Computed values

Formula & Space group & Case & Functional & Calculated E$_g$ [eV] & expt. \\
\hline
hexagonal La2O3 & P-3m1 & +2% uniaxial strain along [0001], other dimensions held & GW (G₀W₀@PBEsol) & 5.5 & unstrained La2O3 (P-3m1): band gap 5.5 eV \\
C$_4$Ge$_2$Pb$_3$Si$_3$ & P3m1, No. 156 & - & r2SCAN & 0.0 & - \\
GeSi$_3$ & Pmn2$_1$, No. 31 & - & HSE06@PBE & 1.1 & - \\
AsBIn$_2$P$_2$ & P3m1, No. 156 & - & HSE03 & 0.0 & - \\
N$_{11}$Si$_6$Y$_3$ & P4bm, No. 100 & at 3 GPa & HSE06@PBE & 4.4 & - \\
antiperovskite Co3SnC & Pm-3m & - & PBE & 0.0 & - \\
aluminum nitride (AlN) & - & -0.75% biaxial strain in the (0001) plane & HSE06@PBE & 5.8 & unstrained AlN (wurtzite, P63mc): band gap 6.2 eV (300 K, direct) \\
Al$_5$AuCo$_2$MnPt & Pm, No. 6 & - & PBEsol & 0.0 & - \\
Zr2VRu3Si3 & Amm2 & -1% biaxial strain in the (001) plane & PBEsol & 0.0 & - \\
silicon (Si) & - & - & HSE06 & 1.2 & band gap 1.12 eV (diamond cubic, 300 K, absorptance spectroscopy with Tauc analysis) \\
GaInO$_3$ & P6$_3$/mmc, No. 194 & - & HSE06+D3(BJ) & 2.9 & GaInO3 (β-Ga2O3 type, C2/m): band gap 3.3 eV (approximate) \\
C$_3$GeSn$_2$ & P3m1, No. 156 & - & r²SCAN+rVV10 & 0.0 & - \\